Computed values

PET-OMat-S (machine-learned potential) run on Al1 In1 S3 (P6₃/mmc) finished: formation enthalpy = -0.73 eV/atom
DFT-LDA run on Cs3 Sr1 (Pm3̄m) finished: V/N = 77.8 Å^3/atom
WC run on CuPt-ordered In₀.₅Ga₀.₅Sb, +1% biaxial strain parallel to (112̄0) finished: density of electronic states g(E) within roughly 0.2 eV on either side of the Fermi level = 0.022 states/eV per atom
GGA-PBE run on tetragonal germanium dioxide (remark: doubtful) finished: mean high-frequency relative permittivity = 4.574, polarization-averaged long-wavelength refractive index = 2.139 [experiment: electronic permittivity 4.1 (in the basal plane), refractive index 2.05 (tetragonal, rutile)]
rev-vdW-DF2 run on ordered W₀.₅Mo₀.₅Se₂ (P6̄m2), +0.8% biaxial strain parallel to (0001) finished: min. optical phonon freq. at Γ (imag. as negative) = 23.97 cm-1
GGA-PBEsol run on In2Ga3AlAs6 (Cm), -1% uniaxial strain along [100] finished: calculated smallest direct gap = 0.247 eV
GGA-PBE run on Al2 Ga3 P6 Sc1 (P3m1) finished: effective mass of electrons = 0.70 mₑ
SevenNet-l3i5 (machine-learned potential) run on Mg1 O4 Sc2 (R3m) finished: V/N = 12.5 Å^3/atom
SevenNet-0 (machine-learned potential) run on Cl6 Cs5 Rb1 (P3̄m1) finished: formation enthalpy = -2.03 eV/atom
DFT-LDA run on As4 Ga3 In2 Sb1 (R3m) finished: V/N = 25.5 Å^3/atom
DFT-LDA run on rock salt lead selenide, -0.5% biaxial strain parallel to (111) finished: elastic strain energy = 0.380 meV per atom, average in-plane stress (tensile positive) = -0.395 GPa
revPBE+D3 run on Lu1 Rb1 Se2 (R3̄m), under +2.25% shear between [112̄0] and [11̄00] finished: min. optical phonon freq. at Γ (imag. as negative) = 59.84 cm-1
WC run on 211 MAX phase Zr₂AlC, +0.5% uniaxial strain parallel to [0001] finished: density of electronic states g(E) within roughly 0.2 eV on either side of the Fermi level = 0.345 states/eV per atom
HSE06@PBE run on ordered Mg₀.₃₇₅Cd₀.₆₂₅O (Pm) finished: calculated smallest direct gap = 1.659 eV
GGA-PBEsol run on Mo2 Nb1 Si8 Ti1 (Pm) finished: density of electronic states g(E) within roughly 0.4 eV on either side of the Fermi level = 0.485 states/eV per atom
r2SCAN+rVV10 run on AuO2 (Fmmm) finished: lattice parameter along the a axis = 3.030 Å, density = 8.110 g/cc, mean nearest-neighbour distance = 1.958 Å